Simulation summary

Within r2SCAN+U, Li3MoF6 [P21/c] is found to have a volume of 10 Å³/atom.
Cs2TiF6 (cesium hexafluorotitanate) [P-3m1] was studied in r2SCAN, where its volume equals 18 Å³/atom. When it is measured, the volume is 18.59 Å³/atom (295 K, diffraction).
rutile (titanium dioxide) was studied in r2SCAN+rVV10, where its volume equals 10 Å³/atom. Experiment gives it a volume of 10.41 Å³/atom (diffraction).
KMg2Cd2As3 [R-3m] was studied in PBEsol, where its volume equals 25 Å³/atom.
KBe2(CO3)2F [R3] was studied in r2SCAN, where its volume equals 11 Å³/atom.
BeTh(BO3)2 [C2/c] was studied in r2SCAN, where its volume equals 10 Å³/atom.
Within r2SCAN+rVV10, Pd2In3 [P-3m1] is found to have a volume of 20 Å³/atom.
KHCl2 [R-3m] was studied in r2SCAN+rVV10, where its volume equals 30 Å³/atom.
Within r2SCAN+rVV10, RhSn3PO4 [R3] is found to have a volume of 15 Å³/atom.
Within r2SCAN, Co2AlSi3 [P-4m2] is found to have a volume of 13 Å³/atom.
MgSn2 [I41/amd] was studied in r2SCAN, where its volume equals 25 Å³/atom.
Within r2SCAN, BaSbO3 [R-3] is found to have a volume of 15 Å³/atom.
Within r2SCAN, alpha-tin monosulfide [Pnma] is found to have a volume of 26 Å³/atom. As measured, SnS (Pnma) has a volume of 24.19 Å³/atom (diffraction).
Be2SnAs2 [P-3m1] was studied in HSE06, where its volume equals 18 Å³/atom.
Within r2SCAN, Ba3Sc2O5S [P4/mmm] is found to have a volume of 18 Å³/atom.
MgBeSi [P4/nmm] was studied in r2SCAN, where its volume equals 15 Å³/atom.